Calculated properties

Within r²SCAN+rVV10, tetragonal AgAlSnSe4 [I-4, no. 82] is found to have a cell volume per atom of 26.7 Å³ per atom.
Within HSE06, rhombohedral TlAcTe2 [R-3m, no. 166] is found to have a calculated lowest direct bandgap of 2.26 eV.
cubic CaZnSn [F-43m, no. 216] was studied in HSE06, where its magnetization M equals 0.00 μB/atom.
Within r²SCAN+rVV10, RaBaPd [P213] is found to have a formation energy of -0.35 eV/atom.
CaNi2P2 [I4/mmm] was studied in r2SCAN, where its plasma energy ħω_p (r2SCAN) equals 4.70 eV, its r2SCAN square-wire resistivity ρ (w = 8 nm, T = 300 K) equals 20.4 uOhm cm, its phonon-limited resistivity at 77 K from the Ziman formula (r2SCAN) equals 1.79 uOhm cm, its r2SCAN phonon-limited TCR at 300 K equals 0.38 % per K, its r2SCAN Drude scattering time τ at 300 K equals 15.7 fs and its ρ_max/ρ_min over crystal directions equals 1.91.
hexagonal NaMgAs [P63mc, no. 186] was studied in r²SCAN, of the electrons alone, at long wavelengths, where its birefringence equals 0.101 and its refractive index n equals 2.786.
trigonal Ra3Mg2Hg [P-3m1, no. 164] was studied in PBEsol, where its magnetization M equals 0.00 μB/atom.
Within PBEsol, tetragonal Pd4HgIn3 [P4/mmm, no. 123] (wavelength: 800, thickness: 10) is found to have a minimum principal-axis plasma energy ħω_p,min of 6.33 eV, an optical reflectivity at a wavelength of 800 nm of 88 %, a LSPR quality factor −ε′/ε″ (λ = 800 nm) of 3.64, a L* value of 71, an a* value of 7 and a b* value of 0.00.
V3B4 [P-4m2] was studied in r2SCAN, where its cell volume per atom equals 8.4 Å³ per atom. When V3B4 (Immm) is measured, the volume is 8.62 Å³/atom (295 K, diffraction).
Within HSE06, cubic LiRaF3 [Pm-3m, no. 221] (remark: without LO-TO splitting) is found to have a highest-frequency Γ mode without LO–TO splitting of 333 cm-1.
Within r2SCAN, cubic Cs2RbSbO3 [P213, no. 198] is found to have a formation energy of -1.65 eV/atom.
RhTi4N3 [R-3m] was studied in r2SCAN, where its crystallographic density Dx equals 6.40 g/cm3, its cohesive energy (E_coh) equals 6.44 eV/atom and its DOS at EF equals 0.632 per eV per atom.
Ba2MgH6 [P-3m1] was studied in r2SCAN, where its cell volume per atom equals 14.1 Å³ per atom.
Within crystal optics for second-harmonic generation (r²SCAN's bands, shifted to HSE06's gap), tetragonal Li2ZnSiTe4 [I-42m, no. 121] (wavelength: 10600) is found to have an optical anisotropy Δn (10600 nm) of 0.151 and a minimum phase-matchable second-harmonic wavelength λSH of 731 nm.
Within at 0 K, r²SCAN, rhombohedral Li2ZnTeSe [R3m, no. 160] is found to have a max. clamped EO coefficient rij of 2.10 pm/V, a clamped (n³r)_max of 28.4 pm/V and a largest clamped electro-optic figure of merit n³r/ε with ε along the field of 3.25 pm/V.
rhombohedral Lu3In3GeF22 [R-3, no. 148] was studied in r2SCAN, where its static εr equals 5.6.
Within r²SCAN+D4, GaSe [C2/m] is found to have an energy per unit area required to peel a layer from the bulk of 14.3 meV Å⁻².
monoclinic (H3O)H2OF [P21/m, no. 11] was studied in r²SCAN+rVV10, where its crystallographic density Dx equals 1.55 g/cm3 and its cohesive energy (E_coh) equals 3.51 eV/atom.
CsCu2Si [R-3m] was studied in r2SCAN, where its phonon-limited electrical resistivity at 300 K in the lowest-resistivity direction equals 18.17 uOhm cm, its ρ_max/ρ_min over crystal directions equals 12.96, its phonon-limited resistivity at 77 K from the Ziman formula (r2SCAN) equals 5.30 uOhm cm, its r2SCAN phonon-limited TCR at 300 K equals 0.35 % per K, its r2SCAN Drude scattering time τ at 300 K equals 7.8 fs and its plasma energy ħω_p (r2SCAN) equals 4.89 eV.
CoGa3 [P42/mnm] was studied in r2SCAN, where its crystallographic density Dx equals 7.28 g/cm3, its ΔE vs. competing phases equals -31 meV per atom, its cohesive energy (E_coh) equals 3.50 eV/atom and its DOS at EF equals 0.20 per eV per atom.
Within r2SCAN, Ba2YAgO5 [P4/mmm] is found to have a crystallographic density Dx of 6.04 g/cm3, a ΔE vs. competing phases of 8 meV per atom and a cohesive energy (E_coh) of 5.26 eV/atom.
orthorhombic BeSiS [Pnma, no. 62] was studied in r2SCAN (remark: without LO-TO splitting), where its highest-frequency Γ mode without LO–TO splitting equals 643 cm-1.
Within linear response in PBEsol, hexagonal LaPtIn [P-62m, no. 189] is found to have a dimensionless e-ph coupling constant of 0.47.
Within r2SCAN, trigonal ScIr2B2 [P31, no. 144] is found to have a cell volume per atom of 11.9 Å³ per atom.